| compound | symmetry | case | functional | remark | result | experiment |
|---|---|---|---|---|---|---|
| YBiO2Se | Cmcm, no. 63 | - | LDA | - | cell volume per atom 17.3 Å³/atom | - |
| AlGaSe5 | I-4, no. 82 | - | rSCAN | doubtful | directionally averaged hole effective mass (harmonic mean) 0.722 m₀ | - |
| ordered CaS0.8Se0.2 | C2/m, no. 12 | - | HSE | - | computed energy gap 3.23 eV | - |
| Nb6IrRh | Pm-3, no. 200 | - | PET-OMAD-S (machine-learned potential) | - | incompressibility 194 GPa | - |
| GdVO4 (gadolinium vanadate) | P4/nbm, no. 125 | uniaxial [110] strain of -2% | MACE-MPA-0+D3(BJ) (machine-learned potential) | - | lowest zone-center optical phonon frequency (negative if imaginary) 67.27 cm⁻¹ | - |
| Sc3Bi2 | R-3m, no. 166 | - | HSE | - | cell volume per atom 27.0 Å³/atom | - |
| BaNbNO2 | P4mm | - | HSE | - | computed energy gap 2.88 eV | BaNbNO2 (Pm-3m): band gap = 2.0 eV (powder, diffuse reflectance) |
| MgGa2Se4 (magnesium gallium selenide) | P-42m, no. 111 | - | LDA | - | cell volume per atom 24.1 Å³/atom | - |
| TaWSi2 | Amm2 | - | PET-OMat-S (machine-learned potential) | - | Voigt–Reuss–Hill shear modulus 90.33 GPa; aggregate Young's modulus Y (VRH) 237.1 GPa; ν_H 0.312; polycrystalline P-wave velocity 5.320 km s⁻¹; transverse elastic wave velocity in the polycrystal 2.779 km s⁻¹; Debye characteristic temperature from elastic data 375.8 K | - |
| RbNa2SbSeS3 | Cm, no. 8 | using the CsNa2SbSeS3 cell parameters | GGA-PBEsol | - | computed smallest direct gap 2.002 eV | - |
| Nb (niobium) | Fddd, no. 70 | +1.5% (010) biaxial strain | GGA-PBEsol | - | lowest zone-center optical phonon frequency (negative if imaginary) 55.05 cm⁻¹ | - |
| PbTe2 | I4/mcm, no. 140 | sheared by +4.5% between the [110] and [001] axes | GFN1-xTB (tight binding) | without LO-TO splitting | highest-frequency Γ mode without LO–TO splitting 225 cm⁻¹ | - |
| HfPt2Ga | P6_3/mmc, no. 194 | - | HSEsol | without LO-TO splitting | highest-frequency Γ mode without LO–TO splitting 233 cm⁻¹ | - |
| Cr3FeAl4 | P4/mmm, no. 123 | - | PBEsol+SOC | not the ground state | net magnetic moment μ 1.06 μB per atom | - |
| FeCo4Mn | P3m1, no. 156 | - | GGA-PBEsol | - | elastic tensor component C13 81.22 GPa; elastic tensor component C33 379.6 GPa; elastic tensor component C44 102.5 GPa; maximum atom-resolved spin moment 1.791 μB; ν_H 0.261; polycrystalline P-wave velocity 6.233 km s⁻¹ | - |
| LaCuOS | P4/nmm | - | GGA-PBEsol | - | cell volume per atom 16.2 Å³/atom | volume = 17.00 Å³/atom (diffraction) |
| Ge3TiO8 | Pmmm, no. 47 | using the Ge3SiO8 cell parameters | vdW-DF-cx | - | computed smallest direct gap 1.558 eV | - |
| Co4Rh | I4/m, no. 87 | - | PBEsol+SOC | - | electronic DOS in a window of about ±0.4 eV centered on the Fermi energy 1.307 states/eV per atom; maximum atom-resolved spin moment 1.749 μB; maximum absolute site-resolved orbital moment m_orb 0.081 μB | - |
| ZnHfO3 | R3c, no. 161 | uniaxial [1-100] strain of +1.5% | HISS | - | computed smallest direct gap 6.288 eV | - |
| ZrRuAl | P-62m, no. 189 | - | revTPSS | - | electronic DOS in a window of about ±0.2 eV centered on the Fermi energy 0.741 states/eV per atom | - |
| Zr5Si | R32, no. 155 | - | LDA+SOC | - | electronic DOS in a window of about ±0.2 eV centered on the Fermi energy 1.017 states/eV per atom | - |
| chalcopyrite ZnSnAs2 | I-42d | -2.4% uniaxial strain along [001], other dimensions held | r²SCAN | - | lowest zone-center optical phonon frequency (negative if imaginary) 63.30 cm⁻¹ | - |
| GaAl3N3As | Cm, no. 8 | under an applied pressure of 4 GPa | HSE | - | electronic DOS in a window of about ±0.2 eV centered on the Fermi energy 0.034 states/eV per atom | - |
| rock salt cesium fluoride | Fm-3m, no. 225 | +1.5% (001) biaxial strain | r²SCAN | - | directionally averaged hole effective mass (harmonic mean) 1.936 m₀; strain energy per atom 1.546 meV/atom; average of the two in-plane principal stresses (tension taken as positive) 0.786 GPa | - |
| Mn2Co4Al3In3 | I4/mmm, no. 139 | - | GGA-PBEsol | - | elastic tensor component C13 121.5 GPa; elastic tensor component C33 154.0 GPa; elastic tensor component C44 95.30 GPa; maximum atom-resolved spin moment 2.624 μB; ν_H 0.300; polycrystalline P-wave velocity 5.385 km s⁻¹ | - |
| TaSi | P-6m2, no. 187 | - | r2SCAN+D3(BJ)-ATM | - | electronic DOS in a window of about ±0.2 eV centered on the Fermi energy 0.375 states/eV per atom; mean magnitude of the group velocity on the Fermi surface 7.030 10⁵ m/s; Drude plasma energy ħω_p averaged over directions 6.040 eV; ab-plane unscreened plasma frequency 6.240 eV; c-axis unscreened plasma energy 5.619 eV; bulk resistivity × MFP, directional mean 11.14 10⁻¹⁶ Ω m² | - |
| AgZn2BO4 | I-42m | - | GGA-PBEsol | - | cell volume per atom 10.3 Å³/atom | - |
| LiAgO2 | C2/c, no. 15 | - | r²SCAN | - | lowest zone-center optical phonon frequency (negative if imaginary) 102.4 cm⁻¹ | - |
| TiTaZrAl5 | P4/mmm, no. 123 | - | GGA-PBEsol | - | E_form -0.37 eV per atom | - |
| Pt5S3Se5Te2 | P3m1, no. 156 | -1% (0001) biaxial strain | HSEsol | - | computed energy gap 0.00 eV | - |
| RbInF2Cl2 | P4/mmm, no. 123 | - | PBEsol+D3 | - | computed energy gap 3.22 eV | - |
| Al2InGaAsSb3 | Amm2, no. 38 | - | vdW-DF2 | - | Voigt–Reuss–Hill shear modulus 21.64 GPa; aggregate Young's modulus Y (VRH) 54.18 GPa; ν_H 0.252; theoretical Vickers hardness (H_v, empirical model) 3.268 GPa; polycrystalline P-wave velocity 3.881 km s⁻¹; transverse elastic wave velocity in the polycrystal 2.236 km s⁻¹ | - |